BaTiF6 (R-3m): calculated and measured properties

Lattice constant c
- expt.: 7.252 Å (BaSiF6 type)
- calculated, DFT (r2SCAN): 7.223 Å
- calculated, hybrid DFT (HSE06): 7.285 Å

Lattice constant a
- expt.: 7.368 Å (BaSiF6 type)
- expt.: 7.368 Å (single crystal, single-crystal X-ray diffraction)
- calculated, hybrid DFT (HSE06): 7.452 Å
- calculated, DFT (r2SCAN): 7.396 Å